DFT results

When CdSO4 (space group #63) is calculated with r²SCAN, the ΔEf is -1.6 eV/atom. As measured, CdSO4 (Pmn21) has a formation enthalpy of -933.2 kJ/mol (powder, standard thermochemical table).
When polar orthorhombic HfO2 (space group #29) is calculated with PW91 (remark: doubtful: it includes the strain energy of another functional's geometry), the ΔEf is -3.6 eV/atom. As measured, HfO2 (phase not stated) has a formation enthalpy of -271.5 kcal/mol, or -3.924 eV/atom (298 K).